Simulation summary

Formula	Space group	System	Method	Remark	Result	observed
Ta3SBr7	Cm	-	r²SCAN+D3(BJ)	-	unit cell dimension a 12.28 Å; b-axis length 7.087 Å; cell length c 8.785 Å; mass density 6.833 g cm⁻³; average nearest-neighbor distance ⟨dNN⟩ 2.554 Å; conventional unit cell angle β 133.9 degrees	-
monoclinic Se4SnTe	C2/m	-	r²SCAN+D3(BJ)	-	CBM effective mass 0.31 mₑ	-
tetragonal AgZn5	P4/mmm	-	OFR2	-	density of states N(E) averaged over approximately EF ± 0.2 eV 0.268 states/eV per atom	-
MnH2	I4/mmm	-	PBEsol	not the ground state	V/N 6 Å³ per atom	-
orthorhombic CoCr5	Cmmm	-	WC	doubtful	magnetic moment per atom 0.4 μB/atom	-
rhombohedral Al4MoPt2	R-3m	-	HSE06	-	V/N 16 Å³ per atom	-
tetragonal Co2CuIn	P4/mmm	-	PBEsol+SOC	-	theoretical bandgap energy 0.0 eV	-
rhombohedral AsInMnSe	R3m	-	LAK	not the ground state	theoretical bandgap energy 0.9 eV	-
trigonal Au3BiCuIn	P3m1	-	HSE06	-	density of states N(E) averaged over approximately EF ± 0.2 eV 0.313 states/eV per atom	-
tetragonal CuInMn2S4	I-42m	-	MS-PBEl	doubtful: it includes the strain energy of another functional's geometry	formation energy from the elements -0.6 eV per atom	-
orthorhombic HgPt4Zn3Zr8	Immm	-	r2SCAN	-	unit cell dimension a 6.373 Å; b-axis length 7.981 Å; cell length c 11.74 Å; mass density 10.60 g cm⁻³; average nearest-neighbor distance ⟨dNN⟩ 2.863 Å; minimum first-shell distance around Pt 2.849 Å	-
pyrochlore Lu2O7V2	Fd-3m	spins ferromagnetic	r²SCAN-L	-	density of states N(E) averaged over approximately EF ± 0.4 eV 0.287 states/eV per atom; degree of spin polarisation around EF 99.31 %; largest atomic spin magnetic moment 0.990 μ_B	Lu2O7V2 (Fd-3m): ordered moment 0.97 μB (powder, for V, 5 K, SQUID saturation moment per V)
PbCdSn2Te4	Imma	-	LDA	-	density of states N(E) averaged over approximately EF ± 0.4 eV 0.248 states/eV per atom	-
tetragonal AlIn2Se4	P-421m	-	PET-OMat-S (machine-learned potential)	-	maximum phonon frequency at Γ (simulation cell) 357.3 1/cm; configurational energy (I-42m ordering taken as zero) 42.29 meV/atom	-
triclinic C10H8Br2F2N2Pt	P-1	at 0.5 GPa	HSE06+D3(BJ)	-	theoretical Eg (direct) 3.442 eV; hole conductivity effective mass (directional harmonic mean) 3.676 mₑ	-
orthorhombic Cd2PtSn	Cmc21	+1% uniaxial strain along [001]	r2SCAN	-	density of states N(E) averaged over approximately EF ± 0.2 eV 0.328 states/eV per atom; strain energy per atom 0.386 meV/atom; uniaxial stress (tension positive) 0.760 GPa	-